First-principles data

C14 ScOs2, +1% uniaxial strain along [1-100] | PET-OMat-S (machine-learned potential) | average volume per atom: 16.9 Å3/atom
tetragonal perovskite lead titanate, +3.6% uniaxial strain along [001] | PBE | average volume per atom: 14.4 Å3/atom; vs experimental value: unstrained PbTiO3 (P4mm): volume 12.67 Å³/atom (158 K, diffraction)
rhombohedral CoNi3Al4 [R-3m] | PBE | average volume per atom: 12.1 Å3/atom
ZrTi3O8 [C2/m], at 3 GPa | rigid-ion Morse (force field) | average volume per atom: 10.9 Å3/atom
tetragonal NiIn2 [I4/mmm] | SevenNet-0 (machine-learned potential) | average volume per atom: 19.0 Å3/atom
orthorhombic WTiO4 [Cmmm], at 8 GPa | PBE | average volume per atom: 10.7 Å3/atom
cubic CdPd [Pm-3m] | r2SCAN | average volume per atom: 17.0 Å3/atom; vs experimental value: CdPd (P4/mmm): volume 16.64 Å³/atom (diffraction)
rutile (titanium dioxide), at 12 GPa | PBEsol | average volume per atom: 9.9 Å3/atom; vs experimental value: TiO2 (P42/mnm) at ambient pressure: volume 10.39 Å³/atom (diffraction)
Hf2NiCu [Amm2], -0.8% biaxial strain in the (010) plane | PBEsol | average volume per atom: 16.0 Å3/atom
La2ScAlO6 [P4/mmm] | PBEsol | average volume per atom: 11.9 Å3/atom
SiSn [P-6m2] | GFN1-xTB (tight binding) | average volume per atom: 27.3 Å3/atom
hexagonal tin ditelluride [P63mc] | r2SCAN+D3(BJ) | average volume per atom: 31.7 Å3/atom
2H-zinc sulfide, -0.5% uniaxial strain along [0001] | Stillinger-Weber (force field) | average volume per atom: 19.7 Å3/atom; vs experimental value: unstrained ZnS (P63mc): volume 19.81 Å³/atom (diffraction)
Ti3Ir3GeSi2 [P-62m] | PBE | average volume per atom: 15.0 Å3/atom
cubic ordered Sn0.875Si0.125 [P-43m] | GFN1-xTB (tight binding) | average volume per atom: 32.5 Å3/atom
rhombohedral TaNbVC2 [R3m], +2.25% uniaxial strain along [0001] | PBE | average volume per atom: 12.2 Å3/atom
33R-silicon carbide [R3m], +0.8% uniaxial strain along [0001] | r2SCAN | average volume per atom: 10.4 Å3/atom; vs experimental value: unstrained SiC (P3m1): volume 10.35 Å³/atom (diffraction)
Al2NbSbO8 [Cm] | PBEsol | average volume per atom: 11.8 Å3/atom
orthorhombic nickel monosilicide [Pmmn] | RPBE | average volume per atom: 12.0 Å3/atom; vs experimental value: NiSi (Pnma): volume 12.09 Å³/atom (diffraction)
tetragonal NbV4Si3 [I4/mcm] | PBEsol | average volume per atom: 13.5 Å3/atom
monoclinic GeSi2 [Cm], +0.75% biaxial strain in the (001) plane | Tersoff (force field) | average volume per atom: 21.0 Å3/atom
trigonal HfSeS [P-3m1] | LDA | average volume per atom: 21.9 Å3/atom
cubic MnFePt6 [Fm-3m] | r2SCAN | average volume per atom: 14.8 Å3/atom
CdSnO2 [P4mm], at 1 GPa | LDA | average volume per atom: 15.6 Å3/atom